InCu₂AlO₄ [No. 164], neutral In vacancy, 32-atom supercell, referenced to the pure elements | SevenNet-l3i5+D3(BJ) (machine-learned potential) | defect formation energy: 5.3 eV
InAl₂YN₄ [No. 65] | PBE (remark: doubtful) | hole effective mass (harmonic mean over directions): 0.598 m_e
Rh2SbSe8 [P-1] | r²SCAN (remark: doubtful: it includes the strain energy of another functional's geometry) | ΔE_mix vs. R-3 Rh₃Se₈ and R-3 Sb₃Se₈: 36.54 meV/atom
Ca2ZnN2 [I4/mmm] | PBEsol | a-axis lattice constant: 3.548 Å | c-axis length: 12.46 Å | mass per unit volume: 3.674 g/cc | mean distance to the closest neighbouring atom: 2.045 Å | minimum atomic pair distance r_min: 1.821 Å; vs expt.: a = 3.583, c = 12.658 Å
body-centered tetragonal tin [No. 139], (001) facet, 10.5 Å thick | PBE+SOC (remark: doubtful: it includes the strain energy of another functional's geometry) | surface energy: 0.4 J m⁻²; vs expt.: Sn (I41/amd): mean surface energy = 0.69 J/m²
SnPbTe₂ [No. 123], (110) facet, 19.4 Å thick | HSE06@PBE | computed energy band gap: 1.0 eV
ordered W₀.₇₅Mo₀.₂₅S₂ [No. 25] | r²SCAN+rVV10 | a-axis lattice constant: 3.174 Å | unit-cell parameter b: 12.46 Å | c-axis length: 5.498 Å
ordered Hf₀.₅Ti₀.₅S₂ [No. 7], (010) facet, 12.4 Å thick | revPBE | computed direct band gap: 1.014 eV
ordered Ta₁.₅Nb₀.₅O₅ [No. 38], neutral Ta vacancy (site 1 of 3), supercell size: 28 atoms | HSE06 | computed largest energy gap near the Fermi level: 0.655 eV | computed energy separation between the highest filled and lowest empty states: 0.370 eV | net magnetic moment of the simulation cell (spin only): 5 μ_B | largest single-site spin moment (m_max): 0.906 μ_B
sudovikovite (platinum diselenide), In on the Pt site, (0001)-oriented, in-plane biaxial strain of +2.4%, 1 of 9 sites doped | PBE+D3(BJ) | a-axis lattice constant: 3.862 Å | c-axis length: 4.798 Å | avg. dopant–NN distance (6 neighbors): 2.710 Å | relative change in volume per atom: 2.633 %
rocksalt magnesium selenide, neutral interstitial Cu, 54-site supercell, μ_Se at the Se-rich limit | PBE+D3(BJ) (remark: doubtful: it includes the strain energy of another functional's geometry) | defect formation energy: 1.9 eV
zincblende silicon carbide, (110) facet, H-terminated 6.2 Å slab | PBE+D3(BJ) | IP: 5.2 eV
CaBAs [No. 12] | r²SCAN | average DOS within approximately ±0.2 eV of the Fermi level: 0.706 states/eV per atom
W2SSe3 [C2/m], sheet, 1 layer | LDA (remark: doubtful) | IP: 5.3 eV
Ag₂Li [No. 10], (001) facet, 20.2 Å thick | r²SCAN | E_vac − EF: 3.3 eV
Al₆MoTi [No. 12] | PET-OMAD-S (machine-learned potential) | formation energy per atom: -0.4 eV per atom
InTe [R3m] | PBE+D3(BJ) | formation energy per atom: -0.3 eV per atom; vs expt.: InTe (I4/mcm): formation enthalpy = -17.2 kcal/mol (298 K)
PdPt₃Co₄ [No. 47] | PBEsol | a-axis lattice constant: 2.648 Å | unit-cell parameter b: 5.298 Å | c-axis length: 7.325 Å
ZrHfSr₂O₆ [No. 87] | r²SCAN | formation energy per atom: -3.6 eV per atom
hcp palladium [No. 194] | PBEsol | volume per atom: 15 Å3/atom; vs expt.: Pd (Fm-3m): volume = 14.71 Å³/atom (diffraction)
OsSbSe [No. 14], (001) facet, 8.8 Å thick | PET-OMat-S (machine-learned potential) | surface energy: 1.1 J m⁻²
B20 GaPt, (001) facet, 7.5 Å thick | PBE | surface energy: 1.0 J m⁻²
ZrSnS₄, nanosheet | PBEsol (remark: doubtful: the gap is so narrow that the bands may be inverted) | electron effective mass: 0.36 m_e
SnSe₂ (tin diselenide) [No. 122], (110) facet, 17.8 Å thick | HSE06@PBE | CBM depth below vacuum: 4.8 eV; vs expt.: SnSe2 (P-3m1): electron affinity = 5.18 eV (n-type)
Al₃Ga₂P₄As [No. 160] | PBEsol | formation energy per atom: -0.5 eV per atom
ordered Cd₀.₂Zn₀.₈Se [No. 8] | PBEsol | volume per atom: 23 Å3/atom
IrRu₂, (0001)-oriented film, ~13 Å slab cut parallel to {111} of the cubic parent structure, with Ag occupying the outermost Ru sites | revPBE | average DOS within approximately ±0.2 eV of the Fermi level: 0.757 states/eV per atom
MnP-type platinum silicide, (010) facet, 9.0 Å thick | PET-MAD-S 1.6 (machine-learned potential) | surface energy: 1.6 J m⁻²
beta-Sn3N4 [P63/m], (0001) surface, 6.9 Å film | HSE06@PBE | computed direct band gap: 0.819 eV; vs expt.: bulk Sn3N4 (γ, spinel, Fd-3m): band gap = 1.6 eV (direct, approximate)
Sn₂CdNi, (10-10)-oriented film, thickness ≈ 7 Å, indices referred to the ordered cell, Ga substituted for the outermost Sn | LDA | average DOS within approximately ±0.2 eV of the Fermi level: 0.417 states/eV per atom
TaTe₄ (tantalum tetratelluride), (110)-oriented film, ~9 Å thick, outermost Te replaced by S | optB88-vdW | average DOS within approximately ±0.2 eV of the Fermi level: 0.475 states/eV per atom
SrPt2 [Fd-3m] | PBEsol | volume per atom: 20 Å3/atom